Simulation summary

| crystal | space group | system | method | remark | result | observed |
|---|---|---|---|---|---|---|
| NbW₂AlN₄ | P3m1 | - | r2SCAN | - | formation energy -0.63 eV atom⁻¹ | - |
| SrCO3 | Ama2 | - | MACE-MPA-0 (machine-learned potential) | without LO-TO splitting | highest phonon wavenumber at q = 0 (without LO–TO splitting) 1466 cm-1 | SrCO3 (Pnma): highest zone-centre phonon = 1546 cm⁻¹ (298 K, Raman spectroscopy) |
| α-tungsten diphosphide | - | Ag substituting for W, 10% Ag-doped | TM | - | mean density of states in a window of roughly ±0.4 eV centred on E_F 0.371 states/eV per atom | - |
| Ti₂PdS₆ | P1̄ | two-dimensional structure, layer count 2 | HSE06+D3 | - | calculated band gap 1.06 eV | - |